Computed values

Compound; Space group; Method; Result; lab value
Br₂CsGeI; Amm2; DFT-HSE06; computed least direct gap 1.15 eV; -
Ba₂CdTe₃; Pnma; DFT-HSE06; computed least direct gap 2.16 eV; -
Tl6UO12; R-3; DFT-HSE06; computed least direct gap 1.58 eV; -
SrCaTi2O6; Ama2; DFT-r2SCAN; computed least direct gap 2.51 eV; -
BPS₄; I4̄; DFT-r2SCAN; computed least direct gap 2.91 eV; BPS4 (alloy, Ibam): band gap = 3.3 eV (UV-vis-NIR spectroscopy)
layered perovskite Nb₂O₇Sr₂; Cmc2₁; DFT (LDA); computed least direct gap 2.80 eV; band gap = 4.0 eV (layered perovskite)
Cs₂PoSe₃; Cm; DFT-HSE06; computed least direct gap 2.37 eV; -
Y2MgO4; Fd-3m; DFT-r2SCAN; computed least direct gap 4.47 eV; -
Cl₆PaRb; R3̄; DFT-HSE06; computed least direct gap 4.28 eV; -
Pa3Ir3Sb4; I-43d; DFT-r2SCAN; computed least direct gap 0.71 eV; -
O₃Rb₂Sn₂; R3̄m; DFT-HSE06; computed least direct gap 1.66 eV; -
CdSbAsO6; P312; DFT-HSE06; computed least direct gap 4.09 eV; -
La₄N₂Se₃; C2/c; DFT-HSE06; computed least direct gap 2.42 eV; -
ClPSi; R3m; DFT-HSE06; computed least direct gap 3.30 eV; -
Cs₂Se₃; Cmc2₁; DFT-r2SCAN; computed least direct gap 1.13 eV; -
half-Heusler LiCdP; F-43m; DFT-HSE06; "computed least direct gap 1.41 eV; density 4.42 g/cm³; energy above competing phases -94 meV/atom"; band gap = 1.3 eV (half-Heusler)
Ag3VO4; I-42m; DFT-HSE06; computed least direct gap 2.36 eV; -
Mo₂O₈RbSb; Pcca; r²SCAN+rVV10; computed least direct gap 2.83 eV; -
costibite CoSSb; -; DFT-HSE06; computed least direct gap 1.13 eV; CoSSb (Pbca): band gap = 0.69 eV (polycrystal, Arrhenius slope of the intrinsic resistivity above 700 K)
InLiMg₃Te₄; P3m1; r²SCAN+rVV10; computed least direct gap 1.87 eV; -
AlBr₄I; C2; DFT-HSE06; computed least direct gap 2.69 eV; -
H₄Na₂Pd; I4/mmm; DFT-r2SCAN; computed least direct gap 2.66 eV; -
Cl₂NaO₄Sb₃; Amm2; DFT-HSE06; computed least direct gap 3.47 eV; -
Mg₂P₂Sr; P3̄m1; DFT-HSE06; computed least direct gap 2.99 eV; -